Calculated properties

* monoclinic ordered Mg₀.₅Zn₀.₅Se [Cm], -0.8% biaxial strain in the (100) plane: r2SCAN length of lattice vector a 7.172 Å, unit cell dimension b 12.22 Å, c-axis lattice parameter 6.641 Å, theoretical density 4.239 g cm⁻³, average nearest-neighbor distance 2.476 Å, shortest Zn–neighbor distance in the first coordination shell 2.440 Å
* orthorhombic La₂YAl₃O₉ [Cmmm]: PBE length of lattice vector a 5.355 Å, unit cell dimension b 16.05 Å, c-axis lattice parameter 3.784 Å, theoretical density 6.042 g cm⁻³, average nearest-neighbor distance 2.040 Å, shortest Al–neighbor distance in the first coordination shell 1.884 Å
* orthorhombic NbWMo₂S₈ [Pmm2], +1.6% uniaxial strain along [100]: rev-vdW-DF2 length of lattice vector a 3.263 Å, unit cell dimension b 12.14 Å, c-axis lattice parameter 5.543 Å, theoretical density 5.482 g cm⁻³, average nearest-neighbor distance 2.419 Å, shortest Nb–neighbor distance in the first coordination shell 2.450 Å
* Mo4S4SeTe3 [Cm], +1.6% biaxial strain in the (100) plane: PBE+D3(BJ) length of lattice vector a 26.30 Å, unit cell dimension b 3.341 Å, c-axis lattice parameter 5.771 Å, theoretical density 6.533 g cm⁻³, average nearest-neighbor distance 2.501 Å, shortest Te–neighbor distance in the first coordination shell 2.693 Å
* tetragonal RhCuAl₄ [P4/mmm], at 5 GPa: r2SCAN length of lattice vector a 4.178 Å, c-axis lattice parameter 5.417 Å, theoretical density 4.817 g cm⁻³, average nearest-neighbor distance 2.488 Å, shortest Rh–neighbor distance in the first coordination shell 2.492 Å, distance from Rh to its farthest first-shell neighbor 2.709 Å
* tetragonal CuSe [P4/nmm]: PBE+D3(BJ) length of lattice vector a 3.709 Å, c-axis lattice parameter 5.237 Å, theoretical density 6.570 g cm⁻³, average nearest-neighbor distance 2.425 Å, shortest Cu–neighbor distance in the first coordination shell 2.425 Å, distance from Cu to its farthest first-shell neighbor 2.623 Å; vs observed: CuSe (P63/mmc): density 5.99 g/cm³ (298 K)
* tetragonal BaSrHf₂O₆ [P4/mmm], -2% uniaxial strain along [001]: PBEsol length of lattice vector a 4.149 Å, c-axis lattice parameter 8.101 Å, theoretical density 8.073 g cm⁻³, average nearest-neighbor distance 2.215 Å, shortest Sr–neighbor distance in the first coordination shell 2.863 Å, distance from Sr to its farthest first-shell neighbor 2.934 Å
* RuNiSi4 [R-3m], at 10 GPa: PBEsol length of lattice vector a 3.785 Å, c-axis lattice parameter 19.12 Å, theoretical density 5.713 g cm⁻³, average nearest-neighbor distance 2.307 Å, shortest Ni–neighbor distance in the first coordination shell 2.279 Å, distance from Ni to its farthest first-shell neighbor 2.319 Å
* BaAl2ZrO6 [R32], at 8 GPa: PBE length of lattice vector a 5.331 Å, c-axis lattice parameter 13.06 Å, theoretical density 5.869 g cm⁻³, average nearest-neighbor distance 1.989 Å, shortest Ba–neighbor distance in the first coordination shell 2.486 Å, distance from Ba to its farthest first-shell neighbor 2.845 Å
* orthorhombic NiCrO₄ [Cmcm], +1% uniaxial strain along [100]: r2SCAN length of lattice vector a 5.524 Å, unit cell dimension b 8.130 Å, c-axis lattice parameter 6.080 Å, theoretical density 4.249 g cm⁻³, average nearest-neighbor distance 1.714 Å, shortest Ni–neighbor distance in the first coordination shell 1.973 Å; vs observed: NiCrO4 (Cmcm): a = 5.482, b = 8.237, c = 6.147 Å (diffraction, on the paper's own axes)
* MgZnO2 [Cm], Cm order with 56% unlike pairs: PBEsol length of lattice vector a 11.72 Å, unit cell dimension b 3.269 Å, c-axis lattice parameter 7.656 Å, theoretical density 4.261 g cm⁻³, average nearest-neighbor distance 1.969 Å, conventional unit-cell parameter β 104.0 °
* TaNb2N3 [Immm]: r2SCAN length of lattice vector a 3.111 Å, unit cell dimension b 4.401 Å, c-axis lattice parameter 9.431 Å, theoretical density 10.52 g cm⁻³, average nearest-neighbor distance 2.174 Å, shortest Ta–neighbor distance in the first coordination shell 2.141 Å